DFT results

compound, symmetry, case, theory, remark, result, observed
tetragonal manganese sulfide (MnS), "I-4m2, #119", -, PBE, -, volume per atom 20.6 Å³ per atom, MnS (F-43m): volume = 21.95 Å³/atom (diffraction)
tetragonal titanium dioxide (TiO2), "P4_2/nmc, #137", -, PBEsol, -, volume per atom 9.7 Å³ per atom, TiO2 (P42/mnm): volume = 10.39 Å³/atom (diffraction)
corundum-type lutetium sulfide, -, -, PBEsol, -, hole effective mass (harmonic mean over directions) 0.482 m_0, -
cubic barium zirconate, "Pm-3m, #221", (110) in-plane biaxial strain of +1.6%, PBE, -, frequency of the lowest Γ-point optical mode (negative values denote imaginary frequencies) 73.05 1/cm; average electronic part of the relative permittivity 4.887, unstrained BaZrO3 (Pm-3m): electronic permittivity = 4
Co3NiSi8, Pmmm, +2% uniaxial strain along [001], SevenNet-l3i5 (machine-learned potential), -, strain energy 1.919 meV per atom; tension-positive uniaxial stress 2.482 GPa, -
NaLiNb2O6, R3, +0.5% biaxial strain in the (0001) plane, PBE, -, cell length a 5.420 Å; unit-cell edge length c 13.97 Å; calculated density 4.369 g/cm3; mean nearest-neighbour (NN) spacing 1.961 Å; shortest Li–neighbor distance in the first coordination shell 2.178 Å; longest Li bond length in the first coordination shell 2.307 Å, -
rhombohedral KSbS2, "R-3m, #166", -, HSE06@PBE, -, theoretical band gap Eg 1.55 eV, "KSbS2 (C2/c): band gap = 1.67 eV (polycrystal, 300 K, database entry flagged as not calculated)"
MgZnSi2O6, Cm, -1% uniaxial strain along [010], optB88-vdW, -, electron effective mass 0.39 m_0, -
monoclinic Li3Al5, "P2/m, #10", -, r2SCAN, doubtful, average DOS within approximately ±0.2 eV of the Fermi level 0.356 states/eV per atom, -
macedonite (lead titanate), -, -, PBEsol, -, cell length a 3.876 Å; calculated density 7.999 g/cm3; mean nearest-neighbour (NN) spacing 1.999 Å; shortest interatomic distance involving Pb 2.509 Å, "a = 3.898, c = 4.151 Å (macedonite), density = 7.82 g/cm³ (macedonite, tetragonal, natural mineral)"
2H-SiGe, -, (10-10) in-plane biaxial strain of +0.8%, PBEsol, -, frequency of the lowest Γ-point optical mode (negative values denote imaginary frequencies) 68.08 1/cm, -
Cu, Fm-3m, "+1.6% uniaxial strain along [110], other dimensions held", r2SCAN, -, average DOS within approximately ±0.2 eV of the Fermi level 0.285 states/eV per atom; average Fermi velocity 11.48 10⁵ m/s; strain energy 1.266 meV per atom; tension-positive uniaxial stress 3.663 GPa, -
monoclinic ScGaN2, "C2/m, #12", (001) in-plane biaxial strain of +3%, SCAN, -, theoretical minimum direct band gap 1.543 eV, -
trigonal tellurium, -, -, HSE06, -, theoretical band gap Eg 0.59 eV, band gap = 0.33 eV (298 K)
rhombohedral PbSnSSe, "R3m, #160", -, PBE, -, formation enthalpy -0.49 eV/atom, -
rhombohedral MgZnGe2O6, "R3, #146", [11-20] axis strained uniaxially by -2.4%, PBE+D3(BJ), -, strain energy 4.835 meV per atom; tension-positive uniaxial stress -6.181 GPa, -